[DFT-PBEsol] Zr2PbC MAX phase(10-10) slab: surface energy γ = 1.6 J/m²
[DFT-r2SCAN] CoNi7Si8 (P-1): RMS Fermi velocity vF,rms = 5.23 10⁵ m/s, a-axis plasma frequency = 3.62 eV, ωp,b = 3.66 eV, ωp,c = 4.03 eV
[DFT-r2SCAN] TiBe3Cd4Sn8P16 (I-4): ρ_calc = 4.41 g/cm3, energy relative to competing phases = 82 meV per atom, cohesion energy = 3.35 eV atom⁻¹
[r2SCAN+D4] Hf3Te2 (I4/mmm): average volume per atom = 25 Å³ per atom
[DD-RSH-CAM with spin-orbit coupling] CsYCdSe3 (Cmcm): calculated energy by which the lowest direct gap exceeds the band gap with the DD-RSH-CAM functional = 0.06 eV
[r2SCANh] SnNb2Si(PO4)6 (R3): E_f = -2.5 eV atom⁻¹
[r2SCAN+rVV10] PbLaO2Cl (I4mm): ρ_calc = 6.78 g/cm3, cohesion energy = 5.49 eV atom⁻¹
[r2SCAN+rVV10] Y4ZrN5 (I4/m): B0 = 191 GPa
[r2SCAN+rVV10] CaIn2Se4 (Cccm): ρ_calc = 5.07 g/cm3, energy relative to competing phases = 24 meV per atom, cohesion energy = 3.73 eV atom⁻¹
[G0W0 from r2SCAN] MgZn3O4 (Cm), start: r²SCAN: smallest vertical quasi-particle gap at the G₀W₀ level with an r²SCAN reference = 3.69 eV, Eg,dir − Eg (G0W0 on r2SCAN) = 0.00 eV; vs measured: MgZn3O4 (alloy, P63mc): band gap 3.83 eV (film, optical absorption)
[DFT-r2SCAN] Mg2Si (Fm-3m): E_f = -0.2 eV atom⁻¹; vs measured: formation enthalpy -67 kJ/mol
[the study of adsorption in HSE06 (starting from r2SCAN's structures)] Al2SbAs(110) slab (I-42d), slab: large: E_ads(O) from HSE06 = 0.18 eV, E_ads(S) from HSE06 = -0.47 eV, difference in adsorption energies (O minus S) at the HSE06 level = 0.65 eV
[RPBE] HfZrN(012) slab (Pmn2_1) (remark: on the Hf side of (012), next to Hf and Zr): RPBE activation energy for N2* dissociation = 0.48 eV, RPBE dissociative adsorption energy of N2 (adjacent fragments) = -5.52 eV
[DFT-r2SCAN] LiSc2Rh3 (P-3m1): average volume per atom = 15 Å³ per atom
[DFT-r2SCAN] Rb2SiS3 (C2/m): ρ_calc = 2.72 g/cm3, energy relative to competing phases = -40 meV per atom, cohesion energy = 3.82 eV atom⁻¹
[DFT-r2SCAN] Ho6As5Br (C2/m): ρ_calc = 8.28 g/cm3, energy relative to competing phases = -9 meV per atom, Fermi-level density of states = 0.27 per eV per atom